compound & space group & case & experiment & functional & remark & result \\
\hline
Sc2PtPd & P4/mmm & neutral Pd-on-Pt antisite, 32-atom cell & - & PBEsol & - & density of states N(E) averaged over approximately E$_{F}$ ± 0.4 eV 0.677 states/eV per atom \\
Ir$_{8}$Pt & I4/mmm & (100)-oriented surface, 8.1 Å thick & - & PBEsol & - & theoretical electronic band gap 0.0 eV \\
In$_{7}$P$_{5}$Sb$_{2}$ & Cm & substitutional Ga impurity at the In site (site 6 of 7), on 1 of 21 sublattice sites & - & HISS & - & theoretical largest gap near E$_{F}$ 0.384 eV; theoretical occupied-unoccupied gap 0.384 eV \\
WRh$_{5}$ & Amm2 & neutral missing Rh atom (site 5 of 5), 36-atom simulation cell, W-rich chemical potentials & - & PBEsol & - & formation enthalpy 2.3 eV \\
HfRh$_{6}$Al$_{5}$ & Cmmm & (010)-oriented surface, 18.9 Å thick & - & HSE06 & - & theoretical electronic band gap 0.0 eV \\
MnPd$_{14}$Ga & P4/mmm & neutral missing Pd atom (site 4 of 5), supercell of 32 atoms & - & v2-sregTM & - & density of states N(E) averaged over approximately E$_{F}$ ± 0.4 eV 1.141 states/eV per atom; near-E$_{F}$ spin polarization 0.69 %; maximum site-projected spin moment 3.987 μ_B \\
TaPO$_{5}$ & P4/nmm & neutral missing Ta atom, supercell of 28 atoms & - & HSE06 & doubtful: differences from other cells or methods may come from unequal k-meshes, smearings or other settings & maximum site-projected spin moment 1.545 μ_B \\
Ge6As4SbP & Cm & - & - & r2SCAN+D3(BJ) & - & volume per atom 24 Å3/atom \\
2H-NbSe2 & P63/mmc & Bi substituting for Se, 1 in 36 & - & rev-vdW-DF2 & doubtful: the cells may differ in a second way, such as a distortion that only some of them made, so their differences needn't come from the stated change & density of states N(E) averaged over approximately E$_{F}$ ± 0.4 eV 0.699 states/eV per atom \\
CaAg$_{2}$GeSi & I4mm & (100)-oriented surface, 4.3 Å thick & - & SevenNet-l3i5 (machine-learned potential) & - & surface energy 0.8 J/m2 \\
gamma-InSe & - & - & hole mass = 0.73 m_e (3-layer polytype, in the basal plane, photoluminescence of acceptor levels) & SCAN+rVV10 & - & hole eff. mass (directional harmonic avg.) 0.218 m_0 \\
InNbO$_{4}$ & I4$_{1}$/a & - & - & HSE06 & - & formation energy per atom -2.3 eV atom⁻¹ \\